DFT results

BaCeNCl3 (Ima2), +3.6% biaxial strain in the (001) plane by PET-OMat-S (machine-learned potential) → E_strain 9.740 meV atom⁻¹, mean in-plane stress (negative in compression) 1.285 GPa
NbP (I41md), +0.75% biaxial strain in the (001) plane by GGA-PBEsol → calculated band gap 0.00 eV; vs experimental value: unstrained NbP (I41md): band gap 0 eV (a metal, no gap)
Cu1 S1 Sc1 Te1 (Pmm2) by r²SCAN → atomic volume 21.7 Å³/atom
Hf3 In1 N4 (Pm-3m) by PET-OMAD-S (machine-learned potential) (remark: without LO-TO splitting) → top zone-centre optical mode 494 cm⁻¹
Mo1 N6 Nb3 Ti2 (Cm) by GGA-PBE → density ρ 7.439 g/cm^3, average nearest-neighbor distance ⟨d_NN⟩ 2.123 angstrom, a 9.874 angstrom, b 4.337 angstrom, c-axis length 6.103 angstrom, lattice parameter β (conventional cell) 108.7 degrees
B1 In1 Sb2 (P3m1) by GGA-PBEsol (remark: without LO-TO splitting) → top zone-centre optical mode 506 cm⁻¹
Ge1 O8 Si2 Sn1 (P2/m), +2.4% biaxial strain in the (001) plane, other dimensions held by HSE06@PBE → calculated smallest direct gap 3.357 eV
Al1 O6 Sc1 Y2 (R-3) by SevenNet-l3i5 (machine-learned potential) → polycrystalline shear modulus in the Voigt-Reuss-Hill approximation 68.31 GPa, Young's modulus (Voigt–Reuss–Hill average) 176.4 GPa, c11 301.9 GPa, c12 131.5 GPa, c13 52.75 GPa, c33 224.9 GPa